DFT results

## Ba2AuP (R3m)
r2SCAN meta-GGA results
calculated density: 5.673 g/cm³
average distance from each atom to its closest neighbor: 3.250 Å
a: 4.628 Å
c-axis lattice parameter: 23.79 Å
smallest separation between any gold atom and another atom: 3.482 Å

## HfSiO4 (I41/amd)
PET-MAD-S 1.6 (machine-learned potential) results
mean κ_lat (T = 300 K): 21.00 W/mK
basal-plane (⊥ c) lattice thermal conductivity at T = 300 K: 18.99 W/mK
κph ∥ c at 300 K: 25.02 W/mK
κl,avg (300 K, no isotope scattering): 21.17 W/mK
experiment: thermal conductivity 13.3 W/(m K) (polycrystal, 97.6% dense, 303 K, laser flash and hot disk), thermal conductivity 11 W/(m K) (polycrystal, 295 K)

## W-Rh compound W3Rh (Immm), on the lattice of W3Ag
r2SCAN+rVV10 results
density of states N(E) averaged over approximately EF ± 0.2 eV: 0.924 states/eV per atom
average Fermi velocity: 3.488 10⁵ m/s

## ZnTl2SiP4 (I-42m)
WC results
theoretical band gap: 0.47 eV

## CsLiBr2 (P4/mmm)
AM05 results
average volume per atom: 39.1 Å^3/atom

## HfRuIBr5 (Cm)
PET-MAD-S 1.6+D3(BJ) (machine-learned potential) results
average volume per atom: 29.6 Å^3/atom

## SrV2O6 (C2/m), at 6 GPa
HSE06 hybrid DFT results
theoretical band gap: 3.79 eV

## Co-Au-In compound CoAuIn3 (P3m1), at 6 GPa
optB86b-vdW results
density of states N(E) averaged over approximately EF ± 0.2 eV: 0.335 states/eV per atom

## CuGaC4P3N (R3m)
DFT (PBEsol) results
remark: doubtful: it relaxed to a cell whose proportions differ from the given one's by over 8%
speed of sound (longitudinal, polycrystalline): 3.154 km s⁻¹
S-wave velocity of the polycrystalline material: 1.393 km s⁻¹
Debye characteristic temperature from elastic data: 161.2 K

## Sr-Rh-Sn compound SrRhSn (P4/nmm), +3% uniaxial strain along [110], other dimensions held
HSE06 hybrid DFT results
theoretical band gap: 0.00 eV

## α-Sr2VO4 (I4/mmm), +3% biaxial strain in the (001) plane
DFT (PBEsol) results
net spin moment: 0.12 μB/atom

## W-Mo-Pt compound WMoPt2 (Pmmm)
HSE06 hybrid DFT results
density of states N(E) averaged over approximately EF ± 0.2 eV: 0.636 states/eV per atom
average Fermi velocity: 4.478 10⁵ m/s
Hill shear modulus: 163.2 GPa
modulus of elasticity (Hill average): 418.1 GPa
Poisson's ratio (Voigt–Reuss–Hill average): 0.281
speed of sound (longitudinal, polycrystalline): 5.385 km s⁻¹

## sodium gadolinium selenide NaGdSe2 (R-3m), -0.8% biaxial strain in the (0001) plane
PET-OMat-S (machine-learned potential) results
average volume per atom: 26.3 Å^3/atom

## Zn3S2Se (P3m1), +3% biaxial strain in the (0001) plane
GW (G0W0@PBE) results
theoretical band gap: 2.57 eV

## CuTl2PS2 (I-4m2)
PET-OMat-S (machine-learned potential) results
average volume per atom: 24.7 Å^3/atom

## K3ClBr2 (P-3m1), at 0.5 GPa
r2SCAN meta-GGA results
lowest zone-center optical phonon frequency (negative if imaginary): 62.28 cm-1
average electronic part of the relative permittivity: 2.416
isotropically averaged refractive index n(λ → ∞): 1.554
optical birefringence (extraordinary minus ordinary): -0.002

## In2GaAlAs4 (R3m)
HSE06 hybrid DFT results
theoretical smallest direct gap: 0.746 eV

## SrPd2SiAs (I4mm)
RPA@r2SCAN results
formation energy from the elements: -0.79 eV/atom

## Sr2GaO3H (I4mm)
TASK results
CBM effective mass: 0.48 mₑ

## scandium nickel germanide ScNiGe (P6_3mc)
r2SCAN meta-GGA results
average volume per atom: 15.5 Å^3/atom

## Ca-Zn-In compound Ca4ZnIn (P4/mmm)
r2SCAN meta-GGA results
formation energy from the elements: -0.29 eV/atom

## Ti-V-Bi compound Ti2VBi (P4/mmm)
r2SCAN meta-GGA results
density of states N(E) averaged over approximately EF ± 0.2 eV: 0.883 states/eV per atom
average Fermi velocity: 2.941 10⁵ m/s

## cadmium zinc sulfide CdZnS2 (Pmn2_1), on the lattice of HgZnS2
DFT (PBEsol) results
remark: without LO-TO splitting
highest optical phonon frequency at Γ: 315 cm-1

## In4N2PSb (P3m1), -2% biaxial strain in the (0001) plane
r2SCAN+D3(BJ)-ATM results
average volume per atom: 21.3 Å^3/atom